Simulation summary

When HfZrO4 (hafnium zirconium oxide) (P-4m2) is calculated with LDA (remark: without LO-TO splitting), the highest Γ-point phonon frequency is 666 cm-1.
When calcite-type CdCO3 (+4.5% equibiaxial strain in (0001)) is calculated with RPBE, the electron effective mass m* is 0.53 m_e.
When CaCd2ZnO4 (calcium cadmium zinc oxide) (Pm) is calculated with HSE06@PBE, the calculated Eg^dir is 2.011 eV.
We ran WC on SrPbTi2O6 (strontium lead titanium oxide) (Imm2) (constrained to the BaSrTi2O6 lattice) and found that its calculated E_gap is 2.20 eV. In the lab, Pb0.5Sr0.5TiO3 (alloy) shows an optical gap of 3.55 eV (film).
When a two-dimensional crystal of As2S3 (in-plane uniaxial ε = +1%, ⊥ shortest lattice translation) is calculated with PBEsol, the in-plane lateral strain is -0.926 %.
When SnSiGe2 (C2/m) (+2% equibiaxial strain in (001)) is calculated with PBE, the longest Ge–neighbour distance in the first coordination sphere is 2.701 Å and the strain along the (001) plane normal is -1.176 %.
When wurtzite GaAs (P6_3mc) is calculated with HSE06, the calculated E_gap is 0.75 eV. In experiments on GaAs (zincblende, F-43m), the band gap is 1.43 eV.
We ran PET-OMat-S (machine-learned potential) on Rb2ScAgBr6 (rubidium scandium silver bromide) (Fm-3m) (+4.5% equibiaxial strain in (111)) and found that its E(ε) − E(0) is 11.94 meV per atom and its average in-plane stress (tensile positive) is 1.183 GPa.
When FeSr2Ge2O7 (P-42_1m) is calculated with r2SCAN, the net magnetic moment μ is 0.00 μB per atom.
When WTiCP (P-6m2) (-0.5% uniaxial strain parallel to [0001]) is calculated with PBE, the ⟨ε⊥⟩ is 0.191 %.
When tetragonal LaC2 (I4/mmm) is calculated with WC (remark: without LO-TO splitting), the highest Γ-point phonon frequency is 1638 cm-1.
When W4S3Se5 (P3m1) (+2% biaxial strain in the (0001) plane) is calculated with PBE+D3(BJ), the strain along the (0001) plane normal is -0.708 %.
When polar orthorhombic HfO2 (Pca2_1) (+1.6% uniaxial strain parallel to [010]) is calculated with rev-vdW-DF2, the volume is 11.0 Å³/atom. Measurements on unstrained HfO2 (P21/c) find a volume of 11.53 Å³/atom (diffraction).
We ran PBE on ZrVS4 (zirconium vanadium sulfide) (P-6m2) ((0001) biaxial strain, ε∥ = +1%, ε⊥ = 0) and found that its net magnetic moment μ is 0.13 μB per atom.
We ran LDA on RbTe2Se6 (R-3m) and found that its formation enthalpy is 0.00 eV/atom.
We ran LDA+U on TiWO5 (titanium tungsten oxide) (I4mm) (remark: doubtful) and found that its electron effective mass m* is 0.38 m_e.
When the Gd-Rh-Ga compound Gd3Rh2Ga2 (Pbcm) is calculated with PBE+U, the formation enthalpy is -0.76 eV/atom.
When Pb2TaCGe2 (P3m1) (at 0.5 GPa) is calculated with PBEsol, the DOS within ~0.2 eV of EF is 0.465 states/eV per atom.
When Ni2GeSi (Pmc21) (+1% uniaxial strain along [001]) is calculated with PBE, the volume is 13.0 Å³/atom.
We ran PBE on the Ta-W-Mo compound TaWMo (Fmm2) (-1.5% uniaxial strain parallel to [100]) and found that its volume is 16.5 Å³/atom.
When the Ag-Ni-Al compound AgNi2Al (F-43m) (at 12 GPa) is calculated with PBEsol, the volume is 11.9 Å³/atom.
We ran PBEsol on NaInS2 (sodium indium sulfide) (R-3m) (remark: without LO-TO splitting) and found that its highest Γ-point phonon frequency is 284 cm-1. Measurements on NaInS2 (rhombohedral layered, R-3m) find a highest zone-centre phonon of 293 cm⁻¹ (film, 300 K, Raman).
We ran GFN1-xTB (tight binding) on B1 TiC (at 3 GPa) and found that its volume is 9.7 Å³/atom. When TiC (Fm-3m) at ambient pressure is measured, the volume is 10.13 Å³/atom (diffraction).
When Ge3Si (P-4m2) (-1% uniaxial strain parallel to [001]) is calculated with GFN1-xTB (tight binding), the calculated E_gap is 0.20 eV.
When Hg2TeS (P4/mmm) (at 1 GPa) is calculated with WC, the DOS within ~0.2 eV of EF is 0.419 states/eV per atom and the average Fermi velocity is 6.685 10⁵ m/s.
When MoVSe3Te (P3m1) is calculated with rev-vdW-DF2 (remark: doubtful), the DOS within ~0.2 eV of EF is 0.256 states/eV per atom and the near-EF spin polarization is -27.22 %.
We ran PBEsol on γ-P3N5 (+1.2% equibiaxial strain in (001)) and found that its a-axis length is 2.650 Å, its unit cell dimension b is 13.07 Å, its c is 4.393 Å, its ρ is 3.558 g/cc, its average nearest-neighbor distance is 1.669 Å and its smallest first-neighbour distance of nitrogen is 1.586 Å. Experimentally, P3N5 (Imm2) has a = 2.613 Å (powder XRD, on the paper's own axes). Experimentally, unstrained P3N5 (γ, Imm2) has a density of 3.65 g/cm³.
When ScBAlN3 (P3m1) is calculated with PET-OMAD-S (machine-learned potential), the volume is 10.1 Å³/atom.
We ran PBE on SnGe2Te3 (Cm) and found that its volume is 30.3 Å³/atom.
We ran r2SCAN on GaAl2As3 (P3m1) (+1.5% biaxial strain in the (0001) plane, other dimensions held) and found that its E(ε) − E(0) is 5.849 meV per atom and its average in-plane stress (tensile positive) is 2.644 GPa.
We ran PBEsol on WGeSi (I4mm) ([100]–[001] shear strain: +1.12%) and found that its average nearest-neighbor distance is 2.623 Å, its smallest first-neighbour distance of tungsten is 2.621 Å and its longest W–neighbour distance in the first coordination sphere is 2.728 Å.
When SbOF (Pna2_1) is calculated with HSE06@PBE, the calculated Eg^dir is 4.807 eV.